K1 O6 Te1 V1 in C2 by r²SCAN -> V/N 13.8 Å³ per atom
Ca2 O8 Ti3 in C2/m by r²SCAN -> V/N 12.3 Å³ per atom
Hg2 K1 Mg2 in I4/mmm by PBE -> net spin moment 0.00 Bohr magnetons per atom
As1 Br1 Ga1 in P6₃/mmc by r2SCAN+rVV10 -> net spin moment 0.00 Bohr magnetons per atom
strontium metavanadate (SrV₂O₆) in C2/m by PBEsol -> V/N 16.3 Å³ per atom [lab value: SrV2O6 (Pnma): volume = 12.49 Å³/atom (diffraction)]
C1 Cu1 Na1 O3 in P2₁/m by r2SCAN+rVV10 with independent particles and HSE06's gap, at 589 nm -> birefringence Δn at 589 nm for a photon energy below the direct gap 0.358, sub-direct-gap refractive index n(589 nm) 1.93
LiMgN in R-3m by r²SCAN -> ρ 2.43 g cm⁻³, ΔE vs. competing phases 43 meV atom⁻¹, cohesive energy (E_coh) 3.43 eV atom⁻¹ [lab value: LiMgN (antifluorite type): density = 2.41 g/cm³]
Hf1 S1 Si1 in P4/nmm by r²SCAN -> lowest principal value of ρ_e-ph at 300 K from the r2SCAN functional 12.13 uOhm cm, resistivity anisotropy ρ_max/ρ_min (r2SCAN) 6.68, Ziman resistivity ρ_e-ph at T = 77 K (r²SCAN) 1.62 uOhm cm, phonon-limited TCR at 300 K 0.41 % per K, Drude mean free time of electrons at 300 K from the r2SCAN functional 37.3 fs, intraband plasma energy at the r2SCAN level 2.78 eV
Al1 Ga1 Yb1 in P6₃mc by r²SCAN -> electrical resistivity at 300 K 17.8 uOhm cm
C15 PrOs₂ by r²SCAN -> V/N 19.0 Å³ per atom [lab value: volume = 18.75 Å³/atom (diffraction)]
Ga2O3 in Cc by r²SCAN -> static relative permittivity 13.5 [lab value: Ga2O3 (β, monoclinic, C2/m): static permittivity = 10]
bismuth oxyiodide (BiOI) in I4/mmm by HSE06 -> calculated direct gap E_g^dir 2.76 eV [lab value: BiOI (P4/nmm): smallest direct gap = 1.94 eV (298 K, optical absorption)]
K1 P1 Sr1 in P4/nmm by r2SCAN+rVV10 -> ρ 2.47 g cm⁻³, ΔE vs. competing phases 60 meV atom⁻¹, cohesive energy (E_coh) 3.01 eV atom⁻¹
Ga3 In1 Lu2 O9 in P6₃cm, start: r²SCAN by G0W0 from r2SCAN -> min. E_g^dir (G0W0, r2SCAN start) 4.73 eV, r2SCAN-based G0W0 direct–fundamental gap difference 0.00 eV
S4 Ti1 Tl4 in P2₁/c by r2SCAN+rVV10 -> largest Brillouin scattering figure of merit n⁷p²/ρv 3515.9 10⁻⁹ m² s/kg, pressure derivative of the average refractive index (dn/dP) 97.48 10⁻³ per GPa, maximum stress-optic coefficient 49.07 per TPa, largest longitudinal-mode acousto-optic figure of merit 404.3 10⁻¹⁵ s³/kg
B2 Be1 Ir1 Os1 in P4/nmm by r²SCAN -> ρ 13.96 g cm⁻³, ΔE vs. competing phases 64 meV atom⁻¹, cohesive energy (E_coh) 6.62 eV atom⁻¹, density of states at the Fermi level 0.20 per eV per atom